Simulation summary

At the a learned potential, on a structure that the potential relaxed and DFT didn't level, Ca$_3$MgZn$_6$N$_6$F$_2$ (R3m) shows an equilibrium volume V$_0$ from ML force field relaxation only (no DFT relaxation) of 12.09 A^3/atom, a MLIP formation energy (MLIP-relaxed structure, no DFT relaxation) of -1.040 eV/atom and a MLIP energy above competing phases (MLIP-relaxed structure, no DFT relaxation) of 47 meV/atom.
Measurements on BaO (Fm-3m) find a thermal conductivity of 2.3 W/(m K) (300 K) and a thermal conductivity of 3 W/(m K) (300 K, experimental value quoted from Landolt-Börnstein). At the r2SCAN meta-GGA level, NiAs-type barium monoxide (P6$_3$/mmc) shows a phononic thermal conductivity κ$_{ph}$ parallel to the crystallographic a axis at 300 K from the BTE at the r2SCAN level of 4.23 W m-1 K-1, a BTE-calculated b-direction phonon thermal conductivity κ$_{ph}$ at 300 K in r2SCAN of 4.23 W m-1 K-1, a lattice thermal conductivity κ$_L$ in the c direction at 300 K from the phonon BTE with the r2SCAN functional of 4.99 W m-1 K-1, a cutoff MFP giving half of the total lattice thermal conductivity at 300 K by the BTE with the r2SCAN meta-GGA of 9.0 nm, a r2SCAN-BTE orientationally averaged lattice thermal conductivity at 300 K in the isotopically pure limit of 4.49 W m-1 K-1 and a 4ph share of heat-carrying phonon scattering at T = 300 K in r2SCAN of 10 %.
According to r2SCAN+rVV10, Ba$_4$Bi$_3$HgO$_{12}$ (R-3c) has a calculated energy gap of 0.0 eV.
According to r2SCAN+rVV10, Cu6Zn3As4S12 (R3) has a shear modulus of elasticity of 32 GPa and a Young's modulus of elasticity of 83 GPa.